DFT results

formula & space group & case & theory & remark & result & lab value \\
\hline
C4H10Br2CuN10 & P-1 & at 4 GPa & LDA & - & calculated energy gap 0.45 eV & - \\
AlGaSe$_{3}$ & No. 36 & +2.4% biaxial strain in the (010) plane, other dimensions held & r2SCAN+D3(BJ) & doubtful & electron band mass 0.16 m0 & - \\
AlMoPt & No. 65 & - & PBEsol & - & enthalpy of formation -0.40 eV/atom & - \\
Au2ZnGeS4 & Pmn21 & - & LDA & - & calculated smallest direct gap 0.885 eV & - \\
Li2InBS4 & Aem2 & - & PET-MAD-S 1.6 (machine-learned potential) & - & G$_{H}$ 24.89 GPa; Hill-averaged Young's modulus 63.38 GPa; max. Γ phonon freq. (computed cell) 702.5 cm^-1; relative energy vs. I$\bar{4}$ ordering 32.98 meV atom⁻¹; Poisson's ratio ν$_{H}$ in the Hill approximation 0.273; longitudinal sound velocity v$_{l}$ (polycrystalline) 5.226 km s⁻¹ & - \\
C$_{2}$SiTi & No. 186 & - & PBEsol & without LO-TO splitting & highest phonon wavenumber at q = 0 (without LO–TO splitting) 791 cm^-1 & - \\
HfRuIn5 & P4/mmm & - & HSE06 & - & V/N 21.5 A^3/atom & - \\
O$_{6}$SrTa$_{2}$ & No. 123 & -1% biaxial strain in the (001) plane & HSE06 & - & calculated smallest direct gap 4.164 eV; optical transition energy (median) 9.678 eV; elastic strain energy 4.338 meV atom⁻¹; average in-plane stress (tensile positive) -4.885 GPa & unstrained O6SrTa2 (orthorhombic, Pnma): band gap 4.4 eV \\
Co$_{5}$NbV$_{4}$ & No. 123 & - & r²SCAN & - & electronic DOS in a window of about ±0.2 eV centered on the Fermi energy 1.143 states/eV per atom & - \\
LaPRh & No. 194 & - & r²SCAN & without LO-TO splitting & highest phonon wavenumber at q = 0 (without LO–TO splitting) 316 cm^-1 & - \\
Hg$_{2}$S$_{6}$SeTeZn$_{6}$ & No. 44 & - & r²SCAN & - & hole effective mass (harmonic mean over directions) 0.294 m0 & - \\
Fe$_{5}$Ga$_{4}$Mn & No. 123 & - & PET-OMat-S (machine-learned potential) & - & elastic stiffness coefficient c$_{44}$ 108.2 GPa; Poisson's ratio ν$_{H}$ in the Hill approximation 0.339 & - \\
C6N4 & P-43m & - & HSE06+D3 & - & V/N 6.4 A^3/atom & - \\
Hf4Zr2CoBi2 & Amm2 & - & MACE-MPA-0 (machine-learned potential) & - & enthalpy of formation -0.33 eV/atom & - \\
Cu$_{2}$HgS$_{2}$Se$_{2}$Sn & No. 1 & at 4 GPa & PET-OMat-S (machine-learned potential) & - & V/N 22.2 A^3/atom & - \\
BaCeMn$_{2}$O$_{6}$ & No. 123 & - & r²SCAN & - & enthalpy of formation -2.80 eV/atom & - \\
CoPt6Sn & P4/mmm & +2% biaxial strain in the (001) plane, other dimensions held & N12 & - & electronic DOS in a window of about ±0.2 eV centered on the Fermi energy 1.159 states/eV per atom; spin polarization near the Fermi level -33.76 %; maximum spin magnetic moment on a single atom 2.045 Bohr magnetons; elastic strain energy 16.66 meV atom⁻¹; average in-plane stress (tensile positive) 8.518 GPa & - \\
SrCrF6 & R-3m & - & LDA & - & B$_{0}$ 96 GPa & - \\
MgPb$_{4}$SeTe$_{4}$ & No. 139 & - & PBEsol & without LO-TO splitting & highest phonon wavenumber at q = 0 (without LO–TO splitting) 257 cm^-1 & - \\
FeIn$_{3}$Zr$_{2}$ & No. 194 & - & SOGGA11 & not the ground state & magnetic moment per atom 0.41 μB/atom & - \\
PTa & No. 187 & - & PBEsol & - & enthalpy of formation -1.01 eV/atom & - \\
Ag$_{2}$CuSbSe$_{4}$ & No. 38 & - & r²SCAN & - & electronic DOS in a window of about ±0.4 eV centered on the Fermi energy 0.493 states/eV per atom & - \\
Pt$_{2}$ScZn$_{2}$ & No. 123 & - & PBEsol & - & electronic DOS in a window of about ±0.2 eV centered on the Fermi energy 0.542 states/eV per atom & - \\
PdSnZr & No. 62 & - & PBEsol & - & calculated density 9.112 g/cm³; average nearest-neighbor distance ⟨d$_{NN}$⟩ 2.752 angstrom; unit cell dimension a 6.488 angstrom; b lattice parameter 4.523 angstrom; unit-cell parameter c 7.859 angstrom; mean distance between the palladium site and the 10 closest atoms 2.930 angstrom & PdSnZr (AgAsMg type, F-43m): density 8.32 g/cm³ (powder, X-ray density) \\
Al$_{3}$Cu$_{10}$Ni & No. 156 & at 8 GPa & r²SCAN & - & V/N 11.5 A^3/atom & - \\
Ba$_{2}$IrSe$_{6}$Sr & No. 225 & - & TM & doubtful: it includes the strain energy of another functional's geometry & enthalpy of formation -1.06 eV/atom & - \\
orthorhombic RbAsS₃ & Immm, No. 71 & - & r²SCAN & - & electron band mass 0.99 m0 & - \\
GaGeMn & No. 129 & +3.6% biaxial strain in the (001) plane, other dimensions held & WC & - & magnetic moment per atom 0.57 μB/atom & unstrained GaGeMn (P4/nmm): saturation moment per atom 0.5533 μB (4.2 K, saturation magnetization) \\
CrFe$_{2}$Ni$_{9}$ & No. 123 & - & PBEsol & without LO-TO splitting & highest phonon wavenumber at q = 0 (without LO–TO splitting) 290 cm^-1 & - \\
Ba$_{3}$H$_{14}$SrZn$_{3}$ & No. 157 & - & r²SCAN & - & enthalpy of formation -0.35 eV/atom & - \\
Al$_{6}$CuIr$_{3}$ & No. 156 & - & r²SCAN & - & enthalpy of formation -0.77 eV/atom & - \\
AgCr$_{4}$Te$_{8}$Zn & No. 216 & - & r²SCAN & - & calculated energy gap 0.00 eV & - \\